First-principles data

DFT-PBE gives InGaTeSe (#10) (uniaxially strained by +0.8% along [001]) a cell volume per atom of 27 Å³/atom.
DFT-PBEsol gives IrCu (P-6m2) a cell volume per atom of 13 Å³/atom.
DFT (LDA) predicts that C15 ZrMo2 has a cell volume per atom of 17 Å³/atom. In experiments on it, the volume is 18.36 Å³/atom (diffraction).
MACE-MPA-0 (machine-learned potential) gives RuCoNiSi6 (#156) (P = 4.5 GPa) a cell volume per atom of 13 Å³/atom.
PET-OMat-S (machine-learned potential) gives MoCrB8 (#12) (P = 6 GPa) a cell volume per atom of 8 Å³/atom.
DFT-PBEsol gives InGaAlN3 (#8) (+1.5% equibiaxial strain in (001)) a cell volume per atom of 13 Å³/atom.
DFT-PBEsol gives CoZnO2 (#166) (C2/m before relaxation) a cell volume per atom of 9 Å³/atom.
SevenNet-0 (machine-learned potential) gives HfVCo2Si2 (#26) a cell volume per atom of 13 Å³/atom.
MACE-MPA-0 (machine-learned potential) gives LaLuAl2O6 (#164) a cell volume per atom of 12 Å³/atom.
MACE-MPA-0 (machine-learned potential) predicts that Hf2ZrTi2N5 (#166) (uniaxially strained by +1.5% along [0001]) has a cell volume per atom of 11 Å³/atom.
DFT (LDA) predicts that Al2Pb (#225) has a cell volume per atom of 26 Å³/atom.
SevenNet-0 (machine-learned potential) gives IrCu3 (#166) a cell volume per atom of 13 Å³/atom.